Calculated properties

1. Sn4GeS4Se (space group R3m): DFT (PBEsol) average volume per atom 23.3 Å³/atom
2. tetragonal LaCoGe3 (space group I4mm), -1% isotropic strain within the (001) plane: PET-OMat-S (machine-learned potential) average volume per atom 18.7 Å³/atom [experiment: unstrained LaCoGe3 (I4mm): volume 18.67 Å³/atom (diffraction)]
3. tetragonal Pb3SnSe2Te2 (space group P4/mmm), +0.75% [110] uniaxial strain: DFT (PBEsol) average volume per atom 30.6 Å³/atom
4. tetragonal Cs2NaInClF5 (space group I4mm): r2SCAN meta-GGA average volume per atom 19.8 Å³/atom
5. BaSrCo2O6 (space group P-6m2): DFT (PBEsol) average volume per atom 12.3 Å³/atom
6. monoclinic Ca2Fe2N3 (space group C2/m), -2.4% [010] uniaxial strain: r2SCAN meta-GGA average volume per atom 12.2 Å³/atom
7. tetragonal CrCo7 (space group P4/mmm): MACE-MPA-0 (machine-learned potential) average volume per atom 10.9 Å³/atom
8. orthorhombic Nb5CrMn6 (space group Immm): MACE-MPA-0 (machine-learned potential) average volume per atom 14.1 Å³/atom
9. orthorhombic In2GaAlN4 (space group Amm2), +1% [100] uniaxial strain: PET-OMat-S+D3(BJ) (machine-learned potential) average volume per atom 13.2 Å³/atom
10. hcp Ar (space group P63/mmc): PET-MAD-S 1.6+D3(BJ) (machine-learned potential) average volume per atom 37.0 Å³/atom
11. cubic Pd3In (space group Pm-3m), +1.6% [111] uniaxial strain: DFT (PBEsol) average volume per atom 15.7 Å³/atom
12. monoclinic CdPb4Se3Te2 (space group Cm): AM05 average volume per atom 29.5 Å³/atom
13. tetragonal Mn2NiIn3 (space group P4/mmm): DFT (PBEsol) average volume per atom 16.0 Å³/atom
14. Sm2FeGe4 (space group Amm2): PET-OMat-S (machine-learned potential) average volume per atom 20.3 Å³/atom
15. rhombohedral Sn7S2Se2Te3 (space group R-3m), -1.2% isotropic strain within the (0001) plane: SG4 average volume per atom 26.7 Å³/atom
16. orthorhombic Cd3HgTe4 (space group Fmm2), +1.5% [110] uniaxial strain: HSE06 hybrid DFT average volume per atom 35.5 Å³/atom
17. BaTiO3 (space group Amm2): DFT (PBEsol) average volume per atom 12.7 Å³/atom [experiment: volume 12.85 Å³/atom (diffraction)]
18. tetragonal TiMn2P2 (space group I4/mmm): SevenNet-l3i5 (machine-learned potential) (remark: doubtful: it relaxed to a cell whose proportions differ from the given one's by over 8%) average volume per atom 12.8 Å³/atom
19. PbZnTe2 (space group I-42d): PET-OMAD-S (machine-learned potential) average volume per atom 35.4 Å³/atom
20. cubic Sc2Ti2O7 (space group Fd-3m): DFT (PBEsol) average volume per atom 10.5 Å³/atom
21. orthorhombic Ag2CuAl6 (space group Immm): HSE06 hybrid DFT average volume per atom 17.7 Å³/atom
22. trigonal HgB2C8N8 (space group P-3m1), pressure: 0.5 GPa: HSE06+D3 average volume per atom 16.2 Å³/atom
23. monoclinic C6N6O3 (space group P2_1), +0.75% isotropic strain within the (001) plane: rVV10 average volume per atom 12.8 Å³/atom
24. Pd3TeS3Se2 (space group P3m1): r²SCAN+D3(BJ) average volume per atom 19.0 Å³/atom
25. cubic VCu7 (space group Fm-3m): r2SCAN meta-GGA average volume per atom 12.0 Å³/atom
26. LaOsAl4 (space group Pmma), +1.2% biaxial strain in the (010) plane: DFT (PBEsol) average volume per atom 19.3 Å³/atom
27. Ir3RuO8 (space group Immm): PET-MAD-S 1.6 (machine-learned potential) average volume per atom 10.6 Å³/atom
28. rhombohedral Ru2NiAl4 (space group R-3m): r2SCAN meta-GGA average volume per atom 14.2 Å³/atom
29. LaSF (space group P63/mmc): AM05 average volume per atom 19.0 Å³/atom [experiment: LaSF (P4/nmm): volume 18.96 Å³/atom (diffraction)]
30. ZrPt5Cu2 (space group I4/mmm): SevenNet-l3i5 (machine-learned potential) average volume per atom 15.1 Å³/atom
31. orthorhombic Au6AgAl2 (space group Fmmm): DFT (PBEsol) average volume per atom 16.5 Å³/atom
32. orthorhombic Cd3MgS2Te2 (space group Pmm2), +1.6% isotropic strain within the (100) plane: r2SCAN meta-GGA average volume per atom 29.9 Å³/atom